Simulation summary

When CrBaTe2 (Cmcm) is calculated with r²SCAN+rVV10, the electron effective mass is 0.58 m_e.

When gamma-cuprous iodide (F-43m) is calculated with r²SCAN+D4, the electron effective mass is 0.19 m_e. In the lab, it shows an electron mass of 0.3 m_e (quoted handbook value).

We ran DFT (r2SCAN) on YSr2H7 (Immm) and found that its electron effective mass is 0.88 m_e.

When defect chalcopyrite zinc aluminum telluride (carriers: electrons) is calculated with HSE06 with spin-orbit coupling where it matters, the electron effective mass is 0.42 m_e.

We ran r²SCAN+D4 on α-mercury(I) molybdate (C2/c) and found that its electron effective mass is 0.63 m_e.

We ran DFT (r2SCAN) on TiLiKO3 (Cmcm) and found that its electron effective mass is 2.15 m_e.

We ran DFT (r2SCAN) on MgZnO2 (R-3m) and found that its electron effective mass is 0.32 m_e.

When AuCl (Cmme) is calculated with DFT (r2SCAN), the electron effective mass is 1.12 m_e.

When NaSbS2 (P4122) is calculated with DFT (r2SCAN), the electron effective mass is 0.32 m_e.

When Au3K2RbSb2 (R-3m) is calculated with r²SCAN+rVV10, the electron effective mass is 0.23 m_e.

We ran r²SCAN+rVV10 on CrAcS3 (R-3c) and found that its electron effective mass is 0.66 m_e.

When CaI2 (calcium diiodide) (P-3m1) is calculated with r²SCAN+rVV10, the electron effective mass is 0.76 m_e.

We ran r²SCAN+rVV10 on chalcopyrite copper iron disulfide and found that its electron effective mass is 1.60 m_e.

We ran DFT (r2SCAN) on Mn2Sr2OSe2F2 (I4/mmm) and found that its electron effective mass is 1.27 m_e.

When Tl3BO3 (thallium(I) orthoborate) (P63/m) is calculated with DFT (r2SCAN), the electron effective mass is 0.39 m_e.

When In5Se5Br3 (P3m1) is calculated with r²SCAN+rVV10, the electron effective mass is 0.21 m_e.

We ran r²SCAN+rVV10 on InGeS (R-3m) and found that its electron effective mass is 0.10 m_e.

When PbCaSb2Br4 (P21/m) is calculated with r²SCAN+rVV10, the electron effective mass is 0.27 m_e.

We ran DFT (r2SCAN) on Y2AgLiS4 (R-3m) and found that its electron effective mass is 0.83 m_e.

When Mg2SnO4 (magnesium orthostannate) (Pbam) is calculated with DFT (r2SCAN), the electron effective mass is 0.34 m_e.

When NbSeS2 (P-1) is calculated with r²SCAN+rVV10, the electron effective mass is 0.64 m_e.

We ran r²SCAN+rVV10 on AuBaP (P213) and found that its electron effective mass is 0.52 m_e.

When Zn6SiO8 (I-42m) is calculated with DFT (r2SCAN), the electron effective mass is 0.30 m_e.

When Pt2TlS3 (P-3m1) is calculated with DFT (r2SCAN), the electron effective mass is 0.52 m_e.